Computed values

Calculations on Re2O7 [P212121] with r2SCAN+rVV10 yield a V/N of 13.8 Å^3/atom. When it is measured, the volume is 14.38 Å³/atom (diffraction).
With r2SCAN, we obtain for Cu3Ag4 [I4mm] a lightness (L*) of 90, a CIELAB a* of 4, a b* coordinate in CIELAB colour space of 13 and a metric chroma C*ab of 14.
Calculations on Ge2Te3 [No. 166] with r2SCAN+rVV10 yield a Vzz(Ge) of 1.30 ×10²¹ V/m², a Ge-site field-gradient asymmetry parameter of 0.00, an absolute value of eQV_zz/h at the germanium nucleus of 6.15 MHz and a Ge NQR frequency ν_NQR (highest line) of 1.03 MHz.
Calculations on Zn3Al4 [P6/mmm] with r2SCAN yield a volume-normalised absorption cross-section of a small spherical particle in water over 400–700 nm of 2.9 μm²/μm³ and a volume-normalised absorption cross-section of a small spherical particle in water over 700–1350 nm of 0.80 μm²/μm³.
With r2SCAN, we obtain for Mg3In4Sn4 [C2/m] a lightness (L*) of 92, a CIELAB a* of -1, a b* coordinate in CIELAB colour space of -1 and a metric chroma C*ab of 2.
With r2SCAN, we obtain for LaPd4As3 [P4/mmm] an ε2^inter(0.5 eV) of 41, an ε2^inter(0.75 eV) of 30, an ε2^inter(1 eV) of 24, an ε2^inter(1.25 eV) of 18, an ε2^inter(1.5 eV) of 15 and an ε2^inter(2 eV) of 14.
With r2SCAN, we obtain for Pt7InBi2P2 (platinum indium bismuth phosphide) [No. 139] a V/N of 19.2 Å^3/atom.
Calculations on Mg4Ag3Zn [R-3m] with r2SCAN yield an ε2^inter(3 eV) of 3.4 and an ε2^inter(5 eV) of 2.0.
Calculations on AlTi3S6 (aluminum titanium sulfide) [No. 2] with HSE06 yield a max abs(m) in Ti atomic spheres of 0.75 Bohr magnetons.
Calculations on intermetallic Mg2Au4Sn [No. 12] with r2SCAN yield a density of states at the Fermi level of 0.26 per eV per atom.
With r2SCAN, we obtain for Ca2N2F [C2/c] a compression modulus of 72 GPa.
Calculations on La3PdAg2 [Cmmm] with r2SCAN yield a ħω_p (intraband, unscreened) of 4.23 eV, a minimum unscreened ħω_p over polarizations of 3.74 eV, a ħω of the lowest plasmon of 10.62 eV, a solar absorptivity of the opaque material of 42 %, a T_lum (film thickness 10 nm) of 30 % and a width of the hyperbolic frequency range of 0.00 eV.
With r2SCAN, we obtain for intermetallic Mo2FeNi [No. 123] a Vzz(Ni) of 0.17 ×10²¹ V/m², a Ni-site field-gradient asymmetry parameter of 0.00, an absolute value of eQV_zz/h at the nickel nucleus of 0.676 MHz and a Ni NQR frequency ν_NQR (highest line) of 0.338 MHz.
Calculations on Fr2AgInF6 [Fm-3m] with r2SCAN yield a bandgap pressure coefficient αP of -45.7 meV/GPa, a calculated ∂Eg/∂(ln V) of 2.15 eV, a calculated dE_g^dir/d ln V of 2.14 eV and a bulk modulus under hydrostatic loading of 47.0 GPa.
With r2SCAN, we obtain for AgRh2S4 (silver rhodium sulfide) [No. 227] a R at λ = 450 nm of 41 %, a R at λ = 550 nm of 39 %, a R at λ = 633 nm of 37 % and a R at λ = 650 nm of 37 %.
With r2SCAN, we obtain for Sc5NSe4 [No. 87] a first-neighbor distance r(Sc–N) of 2.21 Å and a first-neighbor distance r(Sc–Se) of 2.69 Å.